Compound & Symmetry & Case & Theory & Remark & Result & observed \\
\hline
SrCeO3 & P3m1 & under -1.5% of biaxial strain in the (0001) plane (on the ordered crystal's own axes) & PBE & - & lattice parameter a 3.804 angstrom; unit-cell parameter c 6.167 angstrom & - \\
GaAlAsSb & P3m1 & (11-20) surface, 4.2 Å film & WC & doubtful: it includes the strain energy of another functional's geometry & γ_surf 0.50 J/m^2 & - \\
AlInO3 & P63/mmc & - & r²SCAN & - & atomic volume 10.9 Å³ per atom & - \\
CdZnSn2Sb4 & I-4 & Sn-site Ta (Ta_Sn) (site 2 of 2), on 1 of 8 sublattice sites & PBE & - & lattice parameter a 6.509 angstrom; unit-cell parameter c 12.91 angstrom; average bond length at the dopant site (4 nearest neighbors) 2.714 angstrom; lattice volume change on a per-atom basis -0.765 % & - \\
(010) monoclinic Cu2GeS3 surface & - & 11.3-Å-thick slab & B3LYP & - & electron affinity 4.28 eV & - \\
Li3FeF6 & P-31m & - & HSE06 & - & calculated largest gap near EF 4.944 eV; calculated electronic gap between occupied and empty levels 4.944 eV; maximum local spin moment 4.342 μ_B & - \\
BaZnF4 & Cmc21 & (110) surface, 12.1 Å film & PBEsol & - & γ_surf 0.52 J/m^2 & - \\
Fe2Co3PtNi2 & Pmmm & - & PBEsol & - & lattice parameter a 3.584 angstrom; b lattice parameter 3.598 angstrom; unit-cell parameter c 6.993 angstrom & - \\
simple cubic Ge & - & neutral monovacancy (V_Ge), calculated in a cell of 32 atoms & PBE & - & average outward breathing displacement of the defect's nearest neighbours 0.084 angstrom; maximum host-atom displacement 0.084 angstrom & - \\
(11-20) ferroelectric LiNbO3 surface & - & 7.8-Å-thick slab & LDA & doubtful: it includes the strain energy of another functional's geometry & γ_surf 1.55 J/m^2 & - \\
Mo4S2SeTe5 & Pm & neutral vacancy on the Te sublattice (V_Te) (site 5 of 5), calculated in a cell of 24 atoms & rev-vdW-DF2 & - & average outward breathing displacement of the defect's nearest neighbours -0.081 angstrom; maximum host-atom displacement 0.100 angstrom & - \\
InS & R3m & 2D sheet, 1-layer-thick film & LDA & - & IP 6.61 eV & - \\
SnPbS2 & P4/mmm & Pb-site Sb (Sb_Pb), on 1 of 8 sublattice sites & PET-MAD-S 1.6 (machine-learned potential) & - & substitutional energy 1.65 eV & - \\
monoclinic InSe & C2/m & 2D sheet, number of layers: 2 & HSE06@PBE & - & calculated VBM–CBM gap 2.10 eV & InSe (R3m): optical gap 2.84 eV (nanostructure, 1 layer, 300 K, Photoluminescence) \\
Pt2AgCu4Al3 & Cm & - & EAM (force field) & doubtful: it relaxed to a cell whose proportions differ from the given one's by over 8% & min. optical phonon freq. at Γ (imag. as negative) -36.71 cm⁻¹ & - \\
LiSbO2 & P4mm & 2D sheet, number of layers: 2 & PBE0@PBE & doubtful & IP 6.16 eV & - \\
Li3Cl2I & I4/mmm & - & PBEsol+D3(BJ) & - & shear modulus (VRH average) 18.23 GPa; Young's modulus E in the Hill approximation 45.88 GPa; elastic tensor component C11 60.75 GPa; elastic tensor component C12 15.61 GPa; elastic tensor component C13 16.65 GPa; elastic tensor component C33 65.81 GPa & - \\
AgCd2AlTe4 & Pmm2 & neutral Al interstitial, 32-atom cell, from the pure elements & PET-OMat-S (machine-learned potential) & - & formation energy E_f 1.11 eV & - \\
layered LiTiO2 & R-3m & neutral vacancy on the O sublattice (V_O), calculated in a cell of 28 atoms & PBEsol & - & D(E) averaged from about 0.4 eV below to about 0.4 eV above EF 0.382 states/eV per atom & - \\
Mg2Y4GeSb3 & Amm2 & - & PBEsol & - & formation enthalpy -0.84 eV atom⁻¹ & - \\
LiMg2Sn & Cm & - & MACE-MPA-0 (machine-learned potential) & - & atomic volume 22.1 Å³ per atom & - \\
WMoSi4 & Cmmm & (100) surface, 6.8 Å film & PBEsol & - & WF 4.35 eV & - \\
BaZrO3 & I4/mcm & - & LDA & - & atomic volume 14.3 Å³ per atom & BaZrO3 (Pm-3m): volume 14.73 Å³/atom (diffraction) \\
Ta3SbN4O4 & Cm & - & LAK & - & hole effective mass (harmonic mean over directions) 1.209 mₑ & - \\